Simulation summary

[PET-OMat-S (machine-learned potential)] cubic PdAl₂O₄ in #227: shear modulus (Hill average) = 50.20 GPa, Young's modulus (Hill average) = 138.0 GPa, elastic constant C11 = 194.8 GPa, elastic constant C12 = 177.3 GPa, elastic constant C44 = 128.4 GPa, highest zone-centre vibration of the computed cell = 707.9 cm⁻¹
[PW91] trigonal SnSiC₂ in #156, Ga on the Si site (site 4 of 4), x_Ga = 25%: calculated widest gap near the Fermi level = 0.839 eV, calculated gap between filled and empty levels = 0.000 eV
[DFT (PBE)] GaN, (110) thin film, about 11 Å thick, with indium in place of the outermost gallium: calculated band gap = 0.3 eV
[WC] monoclinic NiAl₃ in #11, (010) face, 8.6 Å thick layer (remark: doubtful: it includes the strain energy of another functional's geometry): surface energy = 1.3 J/m2
[DFT (PBE)] tetragonal PdAu in #129, (100) face, 8.6 Å thick layer: work function = 5.0 eV
[DFT (r2SCAN)] Ta2WMoSi8 in Cmm2: density of states within about 0.4 eV of the Fermi level = 0.230 states/eV per atom
[hybrid DFT (HSE06)] RuPdSi2 in P21, (001) surface, 14.2 Å film: work function = 4.9 eV
[DFT-LDA] W4SSe7 in Pm, I substituting for Se (site 2 of 7), 1 in 14 (remark: doubtful: it includes the strain energy of another functional's geometry): substitution energy = 1.5 eV
[rev-vdW-DF2] monoclinic Hf₂ZrS₄Se₂ in #12: calculated band gap = 0.6 eV
[DFT (PBEsol)] cubic Ba in #225, (111) face, 3.6 Å thick layer: calculated band gap = 0.0 eV [experiment: bulk Ba (Im-3m): band gap = 0 eV (a metal, no gap)]
[DFT (r2SCAN)] orthorhombic GeSiO₄ in #65, N on the O site (next to 1 Ge and 2 Si), +2% equibiaxial strain parallel to (001), a {001} plane of the underlying tetragonal lattice, N doping level 12.5%: net spin moment of the cell = 1 μB, largest spin moment on one atom = 0.628 μB
[PBE+D3(BJ)] HP3-SiS₂, neutral S self-interstitial, S-rich limit, 24-atom supercell (remark: doubtful: it includes the strain energy of another functional's geometry): formation energy = 1.2 eV
[HSE06@PBE] tetragonal RbInS₂ in #122, (110) face, 5.2 Å thick layer: ionization potential = 5.6 eV
[PET-OMat-S (machine-learned potential)] tetragonal SrHfO₃, Y on the Sr site, substituted fraction x = 1/6: substitution energy = 0.7 eV
[DFT (PBE)] monoclinic YSc₂AlN₄ in #12, (010) face, 6.4 Å thick layer: electron affinity = 2.2 eV
[hybrid DFT (HSE06)] marcasite-type RuSb₂, (100) face, 12.0 Å thick layer (remark: doubtful: the step to a band edge, which was taken from another method's bands, may not hold here): work function = 4.8 eV
[DFT (PBEsol)] Bi₂Se₂Te, nanosheet: ionization potential = 6.0 eV
[DFT (PBE)] omega-phase Ti, (0001) face, 14.9 Å thick layer: density of states within about 0.2 eV of the Fermi level = 1.035 states/eV per atom
[PW91] GaAlP2 in Pmc21, (010) surface, 13.3 Å film: ionization potential = 5.5 eV
[DFT (r2SCAN)] MoPI in P63mc: density of states within about 0.2 eV of the Fermi level = 0.293 states/eV per atom
[DFT (r2SCAN)] HfNb2Zr3C3N3 in P31m, (10-10) surface, 9.5 Å film: density of states within about 0.2 eV of the Fermi level = 0.419 states/eV per atom
[DFT (PBEsol)] rhombohedral Cd₂Hg₂SeTe₃ in #160, neutral antisite Te on the Hg sublattice (next to 3 Se and 1 Te), 32-site supercell, all Δμ = 0 relative to the elemental phases (remark: doubtful: it includes the strain energy of another functional's geometry): formation energy = 1.5 eV
[HSE06@PBE] tetragonal In₂GaP₃ in #119, (100) face, 4.0 Å thick layer: electron affinity = 3.5 eV
[DFT (PBE)] rhombohedral TaSiC₂ in #160, (11-20) face, 8.0 Å thick layer: work function = 4.1 eV